Computed values

crystal & symmetry & case & method & remark & volume [A^3/atom] & observed \\
\hline
Hf3S2Se3Te & P3m1 & +2.4% biaxial strain in the (0001) plane & PBE+D3(BJ) & - & 24.8 & - \\
Sn2Ge3Si3 & Pm & -2.4% biaxial strain in the (001) plane & DFT (PBE) & - & 24.4 & - \\
ordered Mg0.25Zn0.75O & #121 & under biaxial strain of +1.2% in the (001) plane & rigid-ion Morse (force field) & - & 11.8 & - \\
KHgCl3 & #221 & - & RPBE & - & 32.0 & - \\
double perovskite Ba2CdWO6 & #225 & - & PET-OMat-S (machine-learned potential) & - & 15.3 & - \\
BaFCl & P4/nmm & - & DFT (PBEsol) & - & 22.5 & volume 23.56 Å³/atom (diffraction) \\
wurtzite indium(III) phosphide & #186 & - & PBE+D3(BJ) & - & 25.7 & InP (F-43m): volume 25.27 Å³/atom (diffraction) \\
PbHfH6 & #166 & - & DFT (r2SCAN) & - & 9.0 & - \\
L12 Nb3Si & - & - & MACE-MPA-0 (machine-learned potential) & - & 16.6 & volume 18.79 Å³/atom (diffraction) \\
Li2Cd2NAs & #160 & pressurized to 10 GPa & PET-OMat-S (machine-learned potential) & - & 15.0 & - \\
BaPd2P2 & #123 & pressurized to 1 GPa & DFT (PBEsol) & - & 19.8 & - \\
TaVP2 & #5 & under biaxial strain of +0.5% in the (001) plane & DFT (PBEsol) & - & 14.5 & - \\
ordered MoS0.25Se1.75 & #6 & under biaxial strain of -3% in the (001) plane & GFN1-xTB (tight binding) & doubtful: it relaxed to a cell whose proportions differ from the given one's by over 8% & 18.9 & - \\
Al4As3PO16 & I-4 & - & PET-MAD-S 1.6 (machine-learned potential) & - & 16.2 & - \\
Ga2NP & #156 & - & PBE+D3 & - & 15.8 & - \\
Ga3AlAs4 & P3m1 & +1.5% uniaxial strain along [0001] & DFT (PBEsol) & - & 23.2 & - \\
copper & - & - & DFT (PBE) & - & 12.1 & volume 11.81 Å³/atom (diffraction) \\
GeSi2N4 & R3m & at 4 GPa & MACE-MPA-0 (machine-learned potential) & - & 8.8 & - \\
KBe2BO3F2 & #155 & pressurized to 20 GPa & DFT (r2SCAN) & - & 8.2 & KBe2BO3F2 (R32) at ambient pressure: volume 11.78 Å³/atom (diffraction) \\
HfTiBr5Cl3 & P1 & +1.5% biaxial strain in the (001) plane & PBE+D3(BJ) & - & 29.7 & - \\
Sn2Ge5C & #156 & - & DFT (PBE) & - & 24.1 & - \\
HfZr2TiO8 & #115 & - & DFT (PBEsol) & - & 10.7 & - \\
ordered WS0.5Se1.5 & #156 & - & vdW-DF-cx & - & 19.8 & - \\
Sr3HfSnO7 & #107 & under biaxial strain of +1.5% in the (001) plane & MACE-MPA-0 (machine-learned potential) & - & 15.1 & - \\